AM05 predicts that GaP (P6_3/mmc, #194) has a density of electronic states g(E) within roughly 0.2 eV on either side of the Fermi level of 0.363 states/eV per atom.

SCAN gives ordered Al0.75In0.25Sb (Pm-3m, #221) a density of electronic states g(E) within roughly 0.2 eV on either side of the Fermi level of 0.543 states/eV per atom.

PBE+D3(BJ) gives HfSSe (P2/m, #10) a distance from selenium to the closest atom in its first coordination shell of 2.660 Å and a longest Se–neighbour distance in the first coordination sphere of 2.661 Å.

vdW-DF-cx gives Pb2BiTaO6 (Pmm2) a formation energy from the elements of -1.83 eV per atom.

PBE+D3(BJ) predicts that CaMgCl4 (P2/m, #10) has a relative energy vs. P-3m1 ordering of -14.11 meV atom⁻¹.

DFT (r2SCAN) predicts that Al (Fm-3m) (at 8 GPa) has a density of electronic states g(E) within roughly 0.2 eV on either side of the Fermi level of 0.326 states/eV per atom, an average Fermi velocity of 15.50 10⁵ m/s and a melting temperature Tm of 1570 K. Experimentally, Al (cubic, Fm-3m) at ambient pressure has a melting point of 660 °C.

DFT (r2SCAN) gives ordered Mg0.5Cd0.5Ge0.5Si0.5O3 (R3, #146) ((0001) biaxial strain, ε = -3%) an energy relative to the unstrained structure of 29.60 meV atom⁻¹ and a mean in-plane stress σ∥ (positive = tensile) of -15.85 GPa.

DFT (PBE) predicts that LaAlTa2S8 (C2) has a V/N of 23.4 A^3/atom.

rev-vdW-DF2 gives Bi2OSe2 (P4/nmm) a V/N of 24.3 A^3/atom.

MACE-MPA-0 (machine-learned potential) gives CuScSn2O6 (R3, #146) a G_Hill of 56.07 GPa, an E_Hill of 147.2 GPa, a single-crystal elastic constant C11 of 251.7 GPa, a single-crystal elastic constant C12 of 128.2 GPa, a single-crystal elastic constant C13 of 77.22 GPa and a single-crystal elastic constant C33 of 161.8 GPa.

GFN1-xTB (tight binding) predicts that ZrSi5N8 (Pm, #6) (remark: doubtful) has a conduction-band effective mass of 4.71 m_e.

PW91 gives a sheet of ZrTaSe4 (+3.2% biaxial strain in its plane) a WF of 5.02 eV.

PET-OMAD-S+D3(BJ) (machine-learned potential) predicts that ordered In0.5Ga0.5Se0.5Te0.5 (R3m, #160) ((0001) biaxial strain, ε = -3%) has a lowest zone-center optical phonon frequency (negative if imaginary) of 34.17 cm-1.

PBE+D3(BJ) predicts that Al2PBr (R3m, #160) has a formation energy from the elements of -0.22 eV per atom.

hybrid DFT (HSE06) predicts that Si has a calculated smallest valence-to-conduction band gap at the same k-point of 3.371 eV. When it is measured, the smallest direct gap is 3.4 eV (300 K).

rigid-ion Morse (force field) predicts that GeSi2O6 (C2, #5) (-1.2% uniaxial strain parallel to [100]) has a V/N of 13.6 A^3/atom.

DFT (PBE) gives a sheet of ZrTe2 an a-axis lattice constant of 3.977 Å, an average distance from each atom to its closest neighbor of 2.916 Å, a geometric thickness (center to center of the outermost atoms) of 3.596 Å, a distance from zirconium to the closest atom in its first coordination shell of 2.916 Å and a longest Zr–neighbour distance in the first coordination sphere of 2.916 Å.

DFT-LDA predicts that ErPtCu4 (F-43m, #216) has a net spin moment of 0.42 μ_B/atom.

PET-OMat-S (machine-learned potential) predicts that beta-NaFeO2-type ZnGeN2 ((001) biaxial strain, ε = +3%) has a V/N of 12.3 A^3/atom. Experimentally, unstrained ZnGeN2 (Pna21) has a volume of 11.40 Å³/atom (diffraction).

PET-MAD-S 1.6 (machine-learned potential) predicts that Zr6AlSiC4 (P-6m2, #187) has a single-crystal elastic constant C44 of 110.2 GPa, a Poisson's ratio (Voigt–Reuss–Hill average) of 0.227, a longitudinal wave velocity of the polycrystalline aggregate of 7.006 km/s, a transverse elastic wave velocity in the polycrystal of 4.163 km/s and a θD from elastic constants of 548.6 K.

GW (G₀W₀@PBE) predicts that zinc blende LiF has a calculated smallest valence-to-conduction band gap at the same k-point of 12.22 eV. Experimentally, LiF (Fm-3m) has a band gap of 14.2 eV (bulk).

HSE06@PBE predicts that h-BN (+1% uniaxial strain parallel to [11-20]) has a calculated smallest valence-to-conduction band gap at the same k-point of 4.773 eV. In the lab, BN (hexagonal (h-BN), P63/mmc) shows a smallest direct gap of 6.4 eV (film, 300 K, photocurrent spectroscopy).

DFT (PBEsol) gives Ru2FePb (Fm-3m) a density ρ of 12.70 g/cm³, an average distance from each atom to its closest neighbor of 2.703 Å, an a-axis lattice constant of 6.242 Å and an average nearest-neighbor distance at the 8-coordinate Pb site of 2.703 Å.

DFT (r2SCAN) gives Ba2Mn2OSe2F2 (I4/mmm, #139) (spin-restricted) (remark: doubtful: it includes the strain energy of another functional's geometry) an energy difference ΔE with respect to the ferromagnetically initialised state of 2539 meV per Mn atom.

DFT (PBEsol) predicts that ordered In0.375Al0.625Sb (Cm, #8) ((010) biaxial strain, ε = +3%) has an a-axis lattice constant of 29.99 Å, a cell length b of 4.380 Å, a lattice constant c of 7.916 Å, a density ρ of 4.660 g/cm³, an average distance from each atom to its closest neighbor of 2.727 Å and a distance from antimony to the closest atom in its first coordination shell of 2.693 Å.

AM05 gives tetragonal CsO2 ((001) biaxial strain, ε = +1%) a V/N of 23.9 A^3/atom. In experiments on unstrained CsO2 (I4/mmm), the volume is 24.55 Å³/atom (diffraction).

DFT (PBEsol) gives Cu2HfWO6 (R-3, #148) a V/N of 11.1 A^3/atom.

SCAN gives zinc blende WN (remark: doubtful: it includes the strain energy of another functional's geometry) a relative energy vs. the wurtzite polymorph of 335.2 meV atom⁻¹.

SevenNet-0 (machine-learned potential) gives CoNiCu (P3m1, #156) a formation energy from the elements of 0.08 eV per atom.

DFT (PBE) gives CoRu3Si4 (Pm, #6) (-1.5% uniaxial strain parallel to [100]) a net spin moment of 0.07 μ_B/atom.

DFT (PBE) gives CuO (P4_2/mmc, #131) ((001) biaxial strain, ε = +2%) an out-of-plane strain normal to (001) of -1.415 %.

PET-MAD-S 1.6 (machine-learned potential) gives rhombohedral KAsF6 (+1.5% uniaxial strain parallel to [11-20]) an energy relative to the unstrained structure of 0.362 meV atom⁻¹ and a σ (uniaxial, tension positive) of 0.535 GPa.